DFT results

[PET-MAD-S 1.6 (machine-learned potential)] anatase (TiO2): atomic volume = 11.3 Å^3/atom [expt.: volume 11.36 Å³/atom (diffraction)]
[DFT-r2SCAN] Hg2ZnTe3 (Imm2) (remark: doubtful: the gap is so narrow that the bands may be inverted): electron effective mass = 0.02 m0
[SCAN] monoclinic scandium gallium aluminum nitride ScGa3Al2N6 (Cm), C substituting for N (next to 2 Ga and 2 Sc), 16.7% C substitution: theoretical largest spacing between adjacent energy levels near the Fermi level = 1.883 eV, theoretical energy gap between occupied and unoccupied states = 0.000 eV
[DFT-PBE] calcite-type InBO3, Hg substituting for B, substitution level 1/8: unit-cell edge length a = 4.985 Å, c = 15.86 Å, ⟨d⟩ from the doped site to its 3 NNs = 2.031 Å, per-atom volume change ΔV/V0 = 4.567 %
[MACE-MPA-0 (machine-learned potential)] Ti3VSi4 (Pmmm): formation energy = -0.47 eV/atom
[DFT-PBE] tetragonal zirconium nitride Zr2N (P42/mnm): DOS within ~0.4 eV of EF = 0.511 states/eV per atom
[DFT (LDA)] monoclinic indium gallium selenide In5GaSe6 (Cm), free-standing 2D crystal, 2-layer-thick film (remark: doubtful): ionisation energy = 5.54 eV
[PET-OMAD-S+D3(BJ) (machine-learned potential)] monoclinic Sn2S3Se (Cm), free-standing 2D crystal, 2-layer-thick film: cleaving energy = 0.54 J/m2
[PBE0@PBE] hexagonal BaGaBO3H2 (P63/m): theoretical largest spacing between adjacent energy levels near the Fermi level = 5.690 eV, theoretical energy gap between occupied and unoccupied states = 5.690 eV
[DFT-PBEsol] lanthanum iron phosphide LaFe2P2, film, in (101) orientation,, thickness: approx. 7 Å, indexing: ordered cell, substitution: Bi for outermost P: electron work function = 4.34 eV
[DFT-PBEsol] (001)-oriented B1 NbC surface, 13.3-Å-thick slab: electron work function = 3.80 eV [expt.: NbC (Fm-3m): work function 3.8 eV]
[HSE03] Al3PAs2 (P3m1), (11-20) surface, 5.9 Å film: ionisation energy = 5.77 eV